Crystal	Symmetry	System	observed	Theory	Calculated bandgap energy [eV]
MgCdSi2P4	I-4	-	-	DFT-r2SCAN	1.73
Al4As3Sb	R3m	at the lattice parameters of Ga4As3Sb	-	B3LYP	1.93
In3AlP3As	Amm2	at the lattice parameters of Ga3AlP3As	-	MS0	1.51
NaAuC2	P-6m2	-	-	MS2	2.13
Cd3Be2S4Se	R3m	-	-	DD-RSH-CAM+SOC	2.04
Hf6Ga2C	P4/mmm	on the lattice of Ti6Ga2C	-	DFT-HSE06	0.00
Pd3Ag	Pmm2	-	-	DFT-HSE06	0.00
CsNaAu2F8	Imm2	-	-	DFT-HSE06	4.66
B2S2Te9	C2	-	-	HSE06+D3(BJ)	0.00
V3Mn	Cmmm	-	-	DFT-PBEsol	0.00
FrLiHgS2	I-4m2	-	-	Hartree-Fock	8.16
NbTa2	Fd-3m	on the lattice of ZrTa2	-	DFT (LDA)	0.00
Hf2ZrTaSe2Te6	P1	-	-	r2SCAN+D3(BJ)	0.00
B4N3P	Cm	-	-	AM05	0.72
Ga4PAs2Sb	I-42m	-	-	HISS+SOC	1.49
MgMoO4	C2/c	-	MgMoO4 (C2/m): optical gap 4.97 eV (the energy at which the edge's Urbach tails converge, from 100 to 500 K, by optical absorption, on a single crystal)	DD-r2SCANH	5.55
SiC	P42/mnm	uniaxial strain ε = -1% along [100]	unstrained SiC (4H, P63mc): band gap 3.26 eV (below 5 K)	vdW-DF3-opt1	2.06
BeTe	F-43m	-	band gap 2.8 eV (indirect)	CAM-B3LYP	5.48
Mg6Se5S	P-62m	-	-	DFT-HSE06	3.47
Fe3As2	P-3m1	-	-	PBEsol+DMFT	0.00
BaMoO4	Cmcm	-	BaMoO4 (I41/a): band gap 4.43 eV (Urbach fit of absorption edge)	DD-PBE0	6.86
BaCaF4	I41/amd	at the lattice parameters of SrCaF4	-	r2SCANh	8.69
RhPtZnCd	Pmmm	-	-	DFT-HSE06	0.00
B20 RuSi	-	(111) plane strained biaxially by -1%	unstrained RuSi (P213): band gap 0.26 eV (electrical transport)	DFT-PBEsol	0.21
Ni2Cu2Al	I4/mmm	(001) plane strained biaxially by +2%	-	OFR2	0.00
ZrCuAl5	P4/mmm	-	-	DFT-PBEsol	0.00
MgY3GaSi	I4/mmm	-	-	DFT-PBEsol	0.00
RbCdPO4	I-4	-	-	DFT-PBEsol	3.27
SrPtP	P63/mmc	-	-	PBEsol+SOC	0.00
HfTa2N	P4/nmm	at a pressure of 2 GPa	-	DFT-HSE06	0.00
Ca3Li2Zn2P4	P-3m1	-	-	DFT-HSE06	1.54
Te4AsP3Cl4	P3m1	-	-	HSE06+D3	1.60